DFT results

crystal, symmetry, system, functional, result, experiment
rhombohedral PtTi4, R-3m, at the lattice parameters of V4Pt, HSE06, electronic density of states near the Fermi level (within about 0.2 eV) 0.779 states/eV per atom, -
tetragonal CuPt4Cd3, I4/mmm, -, r2SCAN+SOC, electronic density of states near the Fermi level (within about 0.2 eV) 0.292 states/eV per atom, -
rhombohedral Sb2B3P4As, R3m, -, r2SCAN, electronic density of states near the Fermi level (within about 0.2 eV) 0.255 states/eV per atom, -
cubic ZnNiCoZr, F-43m, -, PBEsol, electronic density of states near the Fermi level (within about 0.2 eV) 0.828 states/eV per atom; ⟨v_F⟩ 3.164 10⁵ m/s; stiffness matrix element C11 166.8 GPa; stiffness matrix element C12 172.2 GPa; stiffness matrix element C44 74.13 GPa, -
cubic Mn3Ge, Fm-3m, -, PBEsol+SOC, electronic density of states near the Fermi level (within about 0.2 eV) 0.975 states/eV per atom; largest atomic spin magnetic moment 2.814 Bohr magnetons; magnitude of the largest atomic orbital magnetic moment 0.017 Bohr magnetons, "Mn3Ge (hexagonal, breathing kagome, P63/mmc): ordered moment 2.2 μB (for Mn, 10 K, polarized neutron diffraction)"
hexagonal ZnCuAs, P63mc, -, LAK, electronic density of states near the Fermi level (within about 0.2 eV) 0.036 states/eV per atom, -
SrCu3Si2, P6/mmm, -, HISS, electronic density of states near the Fermi level (within about 0.2 eV) 0.335 states/eV per atom, -
cubic GaCdSc2, Fm-3m, at the lattice parameters of Sc2ZnGa, WC, electronic density of states near the Fermi level (within about 0.2 eV) 0.794 states/eV per atom; ⟨v_F⟩ 2.549 10⁵ m/s, -